DFT results

Rb2AuBi [Cmcm] / rev-vdW-DF2 / computed minimum direct band gap: 0.775 eV
Ca3MgO4 [No. 65], -0.8% uniaxial strain along [001] / HSE06 / computed minimum direct band gap: 5.605 eV
Sr2CdS3 [Immm] / r2SCAN0 / computed minimum direct band gap: 4.128 eV
CdLiNbPt [No. 216], on the lattice of LiNbPtZn / rSCAN / computed minimum direct band gap: 1.068 eV
As4Ga3In [No. 38] / HSE06 / computed minimum direct band gap: 0.848 eV; vs measured: In0.25Ga0.75As (alloy, F-43m): band gap = 1.18 eV (film, strained on GaAs, optical measurement)
In7NAs6 [R3] / AK13 / computed minimum direct band gap: 0.257 eV
B2S6SnTi [No. 148], +0.5% biaxial strain in the (0001) plane / HSE06 / computed minimum direct band gap: 1.216 eV / ΔE vs. the undeformed cell: 0.367 meV/atom / average of the two in-plane principal stresses (tension taken as positive): 0.580 GPa
Ga2MgN4Pb [No. 121] / DD-r2SCANH+SOC / computed minimum direct band gap: 1.750 eV
InRb2SbTe4 [No. 10] / HSE06 / computed minimum direct band gap: 1.390 eV
CaO5PbZr [No. 2], +1.2% uniaxial strain along [100] / HSE06 / computed minimum direct band gap: 3.105 eV
AlGa2In3P6 [No. 156] / HSE06 / computed minimum direct band gap: 1.427 eV
In2N4ScY [No. 12] / PBEsol / computed minimum direct band gap: 1.971 eV
As3Ga2In2P [No. 160], +1% biaxial strain in the (10-10) plane / r2SCAN (remark: doubtful: the gap is so narrow that the bands may be crossed or inverted) / computed minimum direct band gap: 0.081 eV
Ga3InN4 [No. 38], -2% biaxial strain in the (001) plane / DD-r2SCANH / computed minimum direct band gap: 2.111 eV; vs measured: In0.25Ga0.75N (alloy, wurtzite, P63mc): band gap = 2.71 eV (film, spectroscopic ellipsometry)
monoclinic HfO2 [P21/c], +1% uniaxial strain along [001] / GW (G₀W₀@HSE06) / computed minimum direct band gap: 6.274 eV; vs measured: unstrained HfO2 (monoclinic, P21/c): smallest direct gap = 5.61 eV (powder, 300 K, diffuse reflectance)
zirconium germanate [No. 12] / HSE06 / computed minimum direct band gap: 5.823 eV